Bi2KSbO6 (space group #146) / r2SCAN meta-GGA / theoretical largest energy gap near the Fermi level: 3.125 eV / theoretical gap between the highest occupied and lowest unoccupied levels: 3.125 eV
ZrHf3S7Se (space group #156) / DFT (PBEsol) / theoretical largest energy gap near the Fermi level: 0.460 eV / theoretical gap between the highest occupied and lowest unoccupied levels: 0.460 eV
SnNi2Pu2 (space group #127), (100) facet, 7.0 Å film / HISS (remark: not the ground state) / theoretical bandgap energy: 0.0 eV
SnYMg2N (space group #123), neutral magnesium on the yttrium site, 30-atom cell, from the pure elements / HSE06 hybrid DFT (remark: doubtful: it includes the strain energy of another functional's geometry) / defect formation energy: 2.3 eV
TlSe-type GaInSe2, (100) facet, 12.2 Å film / r2SCAN meta-GGA / density of states N(E) averaged over approximately EF ± 0.2 eV: 0.165 states/eV per atom
Ga6ZnMg5 (space group #71), (001) facet, 19.0 Å film / HISS / theoretical bandgap energy: 0.0 eV
AgPd2Hf (space group #123) / r2SCAN meta-GGA / density of states N(E) averaged over approximately EF ± 0.4 eV: 0.331 states/eV per atom
thallium metaphosphate (TlPO3) (space group #14), (001) facet, 6.0 Å film / HSE06 hybrid DFT / ionization energy: 7.5 eV
Al2EuGe2 (space group #164), (11-20) facet, 8.4 Å film / r2SCAN meta-GGA / work function: 3.4 eV
AgCoRu6 (space group #123) / r2SCAN meta-GGA / density of states N(E) averaged over approximately EF ± 0.4 eV: 1.234 states/eV per atom
Ru6Nb3TaCa2 (space group #107) / AM05 (remark: doubtful: it includes the strain energy of another functional's geometry) / formation energy: -0.2 eV/atom
Al3Ga3P5As (space group #3), aluminum-site tin (next to 1 As and 3 P), 1 in 6 / HSE06 hybrid DFT / theoretical largest energy gap near the Fermi level: 1.980 eV / theoretical gap between the highest occupied and lowest unoccupied levels: 0.000 eV
Pd2LaSbP (space group #67), palladium-site silver (5-fold site), 1 in 12 / r2SCAN meta-GGA / substitution energy E_sub: 1.5 eV
Ta2TiPt2Se10 (space group P1), neutral Se vacancy (site 3 of 10), 30-atom cell, from the pure elements / r2SCAN+rVV10 (remark: doubtful: it includes the strain energy of another functional's geometry) / defect formation energy: 1.8 eV
CuIrTi4, film, in (110) orientation,, about 8 Å thick / r2SCAN meta-GGA / density of states N(E) averaged over approximately EF ± 0.2 eV: 0.901 states/eV per atom
ZrScTe (space group #129), scandium-site hafnium, 1 in 8 / mBEEF (remark: doubtful: it includes the strain energy of another functional's geometry) / substitution energy E_sub: 1.1 eV
AgSrTeF (space group #129) / r2SCAN meta-GGA / volume: 23 A^3/atom
Y6Sc6ON11 (space group P1), far pair / mBEEF (remark: doubtful: it includes the strain energy of another functional's geometry) / defect pairing energy (negative when pairing is favourable): 0.092 eV
Ga8P7As (space group #42), neutral vacant phosphorus site (site 2 of 3), 32-atom cell, from the pure elements / HSE06 hybrid DFT (remark: doubtful: it includes the strain energy of another functional's geometry) / defect formation energy: 4.0 eV
BiGaSe3 (space group P-1), neutral Ga vacancy, 30-atom cell / HSE06 hybrid DFT / theoretical largest energy gap near the Fermi level: 0.958 eV / theoretical gap between the highest occupied and lowest unoccupied levels: 0.142 eV / largest on-site spin moment: 0.320 Bohr magnetons
copper indium telluride (CuInTe2) (space group #31), (100) facet, 6.6 Å film / DFT-LDA / theoretical bandgap energy: 0.5 eV; vs measured: bulk CuInTe2 (I-42d): band gap = 1.06 eV
NaLiC2N2 (space group Pmc21) / DFT (PBEsol) / density ρ: 1.062 g/cc / average distance from each atom to its closest neighbor: 1.532 Å / a-axis length: 3.857 Å / lattice parameter b: 7.525 Å / lattice constant c: 8.835 Å / mean interatomic distance between lithium and its 4 nearest neighbouring atoms: 2.138 Å
RbMgBi (space group P4/nmm), neutral Bi vacancy, 24-atom cell, from the pure elements / DFT (PBEsol) / defect formation energy: 2.8 eV
Ag4Sr2Te3S (space group #38) / BEEF-vdW (remark: doubtful: the cell and its end members may not have kept one structure) / excess enthalpy over a mechanical mixture of I4/mmm SrAg2Te2 and I4/mmm SrAg2S2: 20.97 meV atom⁻¹
WTaSi4 (space group #123), (110) facet, 4.6 Å film / MS0 / density of states N(E) averaged over approximately EF ± 0.2 eV: 0.626 states/eV per atom
Ga5In3P8 (space group #25), neutral vacant indium site (site 2 of 2), 32-atom cell / HSE06 hybrid DFT / theoretical largest energy gap near the Fermi level: 1.510 eV / theoretical gap between the highest occupied and lowest unoccupied levels: 0.000 eV
Ga2In2PAs3 (space group #6), neutral vacant indium site (next to 3 As and 1 P), 32-atom cell, from the pure elements / r2SCAN meta-GGA / defect formation energy: 3.8 eV
ZnLaSi (space group #194), (11-20) facet, 8.3 Å film / HSE12s / theoretical bandgap energy: 0.0 eV
LaNiBi (space group F-43m), (110) surface, 9.4 Å film / r2SCAN meta-GGA / ionization energy: 3.4 eV
AgPd4Ti3 (space group #51) / HSE06 hybrid DFT / density of states N(E) averaged over approximately EF ± 0.4 eV: 0.466 states/eV per atom / spin polarisation in the vicinity of the Fermi level: 8.28 % / largest on-site spin moment: 0.836 Bohr magnetons
GaAlSr2Ba4O2 (space group #139) / HSE06 hybrid DFT / formation energy: -1.1 eV/atom
GaHf2C (space group #194), (11-20) facet, 8.1 Å film / DFT (PBEsol) / work function: 3.2 eV